Calculated properties

With PBEsol+D3(BJ), we obtain for trigonal AlIn3N2As2 in P3m1 a V/N of 19.5 Å^3/atom.

With SOGGA, we obtain for Sc2SbBi in R-3m a heat of formation of -0.84 eV/atom.

With r2SCAN, we obtain for In4NP2As in P3m1 a V/N of 23.7 Å^3/atom.

With PBE0, we obtain for monoclinic C4H4As8 in P21/c a calculated smallest direct gap of 1.741 eV.

With MACE-MPA-0 (machine-learned potential), we obtain for tetragonal indium bismuthide in P4/nmm a V/N of 31.8 Å^3/atom. When it is measured, the volume is 29.88 Å³/atom (diffraction).

With PET-OMat-S (machine-learned potential), we obtain for orthorhombic AlV4 in Fmmm a V/N of 13.8 Å^3/atom.

With r2SCAN, we obtain for Ba2CdSe2F2 in P-4m2 (+2.4% shear strain between [100] and [001]) a calculated energy gap of 2.38 eV.

With rev-vdW-DF2, we obtain for trigonal TaMo2VSe8 in P3m1 (-0.75% uniaxial strain along [11-20]) a V/N of 20.7 Å^3/atom.

With r2SCAN, we obtain for monoclinic PbGe3Si14C2 in Pm a minimum distance from Ge to its nearest neighbors of 2.263 Å and a longest center-to-vertex distance in the Ge coordination polyhedron of 2.442 Å.

With r2SCAN+D4, we obtain for orthorhombic C2HCl5 in Pnma (+0.8% uniaxial strain along [001]) a CBM effective mass of 1.77 mₑ.

Calculations on tetragonal Al3Mn4Ta in P4/mmm with HSE06 (remark: doubtful; without LO-TO splitting) yield a top zone-centre optical mode of 275 cm^-1.

Calculations on bcc Si in Im-3m with HSE06 yield a N(E) within ~0.2 eV of E_F of 0.386 states/eV per atom and a mean Fermi speed of 21.17 10⁵ m/s.